Simulation summary

We ran r²SCAN+rVV10 on Ir$_{2}$S$_{2}$BrCl in Pmm2 and found that its formation energy is -0.52 eV per atom. We ran DFT-HSE06 on LuCsS$_{2}$ in I$\bar{4}$2d and found that its formation energy is -1.82 eV per atom. When PdNiTl$_{2}$F$_{6}$ in Fm$\bar{3}$m is calculated with DFT-PBE, the formation energy is -1.58 eV per atom. We ran r²SCAN+rVV10 on SrNaSb in F$\bar{4}$3m and found that its formation energy is -0.96 eV per atom. When CsLu2Se6 in Immm is calculated with r²SCAN+rVV10, the formation energy is -1.34 eV per atom. We ran DFT-r2SCAN on Li2YPd2As2 in R-3m and found that its formation energy is -0.97 eV per atom. When AuAgF$_{8}$ in C2 is calculated with DFT-PBE, the formation energy is -0.88 eV per atom. We ran DFT-PBE on URbO$_{3}$ in Pm$\bar{3}$m and found that its formation energy is -2.86 eV per atom. In the lab, it shows a formation enthalpy of -1521 kJ/mol, or -3.153 eV/atom (298.15 K, solution calorimetry). When CeRhPt2 in P-3m1 is calculated with DFT-r2SCAN, the formation energy is -0.91 eV per atom. We ran DFT-r2SCAN on OsLaSbO in P4/nmm and found that its formation energy is -1.67 eV per atom. When TiRbBr$_{3}$ in P6$_{3}$/mmc is calculated with r²SCAN+rVV10, the formation energy is -1.66 eV per atom. When Cs2Tl3I7 in P4/mmm is calculated with r²SCAN+rVV10, the formation energy is -0.94 eV per atom.